Calculated properties

At the r2SCAN+D3(BJ) level, hexagonal C40 titanium disilicide (-2% biaxial strain in the (10-10) plane) shows an average volume per atom of 13 Å³ per atom. Experiment gives unstrained TiSi2 (Fddd) a volume of 14.14 Å³/atom (diffraction).
According to PBEsol, α-SrSiO3 (C2/c) has an average volume per atom of 15 Å³ per atom. Measurements on it find a volume of 14.87 Å³/atom (293 K, diffraction).
According to r2SCAN, rhombohedral intermetallic Zr4Ir2Co (R-3m, no. 166) has an average volume per atom of 19 Å³ per atom.
According to PET-MAD-S 1.6 (machine-learned potential), cubic cadmium lead sulfide (Cd3PbS4) (Pm-3m, no. 221) has an average volume per atom of 22 Å³ per atom.